Computed values

tetragonal ordered MgAgAs0.5P0.5 in P4mm, #99, (3,3) superlattice by DFT-PBEsol → volume 18.0 Å³/atom
tetragonal Ba2Ge4InPt2Sn in P4mm, #99, (2,2) superlattice by DFT-HSE06 → volume 23.4 Å³/atom
orthorhombic ordered PtPdNiAl0.5Ga0.5 in Pmmm, #47, (1,1) superlattice by HISS (remark: doubtful) → volume 13.8 Å³/atom
tetragonal Ni4Pt in I4/m, #87 by PET-OMat-S (machine-learned potential) → volume 11.8 Å³/atom
tetragonal ordered Zn0.5Cd0.5S0.5Se0.25Te0.25 in P-4, #81, (2,2) superlattice by DFT-HSE06 → volume 25.5 Å³/atom
tetragonal FeTa2V in P4/mmm, #123 by DFT-PBEsol → volume 14.5 Å³/atom
tetragonal HfInN2 in P4/nmm, #129, (2,2) superlattice by DFT-PBEsol → volume 12.1 Å³/atom
rhombohedral CdO3Ti in R3c, #161 by BEEF-vdW → volume 11.9 Å³/atom; vs observed: CdO3Ti (Pna21): volume = 11.03 Å³/atom (diffraction)
monoclinic Al4Cu in C2/m, #12 by PET-OMAD-S (machine-learned potential) → volume 15.0 Å³/atom
tetragonal AsOYZn in P4/nmm, #129 by SevenNet-l3i5 (machine-learned potential) → volume 17.7 Å³/atom
monoclinic Ir2Ti in C2/m, #12 by MACE-MPA-0 (machine-learned potential) → volume 14.7 Å³/atom
Yb2PdPtSb2 in P-4m2, 1 + 1 superlattice by SevenNet-l3i5 (machine-learned potential) → volume 24.2 Å³/atom
tetragonal ordered Hg0.5Cd0.5Se in I-42d, #122 by DFT-HSE06 → volume 29.3 Å³/atom
rhombohedral ordered Ga0.5Al0.25In0.25O in R-3m, #166, (1,1) superlattice by DFT-PBEsol → volume 12.2 Å³/atom
orthorhombic CoNiSc2Zn2 in Pmma, #51, (2,2) superlattice by MACE-MPA-0 (machine-learned potential) → volume 15.0 Å³/atom
monoclinic Al2Sn3Sr2 in C2/m, #12 by SevenNet-l3i5 (machine-learned potential) → volume 28.1 Å³/atom
trigonal ordered LiLuPdSi0.5Ge0.5 in P3m1, #156, (3,3) superlattice by DFT-PBEsol → volume 15.8 Å³/atom
hcp Cu in P63/mmc, #194 by DFT (LDA) → volume 10.9 Å³/atom; vs observed: Cu (Fm-3m): volume = 11.58 Å³/atom (diffraction)
monoclinic ordered Ba0.5Ca0.5Se0.25S0.25Te0.5 in Pm, #6, (1,1) superlattice by DFT-PBEsol → volume 32.1 Å³/atom
Sn2Ge2SeSTe2 in Pm, 1 + 1 superlattice by DFT-PBEsol → volume 25.8 Å³/atom
tetragonal AuTi3 in P4/mmm, #123 by DFT-r2SCAN → volume 17.0 Å³/atom; vs observed: AuTi3 (Pm-3m): volume = 17.83 Å³/atom (diffraction)
tetragonal AsIn3P2 in I-4m2, #119 by GFN1-xTB (tight binding) → volume 27.0 Å³/atom
MgAlB4 in P6/mmm, 1 + 1 superlattice by DFT-HSE06 → volume 8.9 Å³/atom
Hf2Zr4Pt3Rh3 in Pmmn, 2 + 2 superlattice by DFT-PBEsol → volume 18.0 Å³/atom
rhombohedral Al2BiGaO6 in R3, #146, (2,2) superlattice by DFT-r2SCAN → volume 10.1 Å³/atom
tetragonal Co4GaMn2Si in P4/nmm, #129, (2,2) superlattice by PET-OMat-S (machine-learned potential) → volume 11.4 Å³/atom
orthorhombic Al3Hf2 in Fdd2, #43 by DFT-PBEsol → volume 17.7 Å³/atom
tetragonal Ru3Ta2Ti2W in P4/mmm, #123, (4,4) superlattice by OFR2 → volume 15.3 Å³/atom
tetragonal CrGa2Ru2 in I4/mmm, #139 by DFT-PBEsol → volume 13.4 Å³/atom
trigonal AlScZr in P3m1, #156, (2,2) superlattice by DFT-PBEsol → volume 20.3 Å³/atom
orthorhombic ordered In0.5Ga0.5P in Cmmm, #65, (1,1) superlattice by DFT-HSE06 → volume 24.2 Å³/atom
TiRhCu2Ni2 in P-4m2, 2 + 2 superlattice by WC → volume 12.0 Å³/atom